alpha-CTa₂ / GGA-PBEsol / unit-cell parameter a 3.098 Å / c-axis length 4.924 Å / mass per unit volume 15.17 g/cm3 / average nearest-neighbor distance 2.180 Å / shortest interatomic distance 2.180 Å [experiment: a = 3.103, c = 4.938 Å (β, hexagonal), density = 15.1 g/cm³ (298 K)]
monoclinic MoReS₂Se₂ in P2₁/m / PBE+D3(BJ) / mean interlayer d-spacing 6.271 Å
orthorhombic lithium magnesium nitride, neutral point defect Hᵢ, 24-site supercell / GGA-PBE / calculated widest gap in the density of states around EF 2.006 eV / calculated energy separation between the highest filled and lowest empty states 0.000 eV [experiment: undoped LiMgN (alloy, Fm-3m): band gap = 3.3 eV]
In2Ga3P3As2 in Cm, neutral P vacancy (next to 1 Ga and 3 In), 30-atom cell / revPBE (remark: doubtful) / total spin moment per cell 0.207 μB / largest single-site spin moment (m_max) 0.023 μB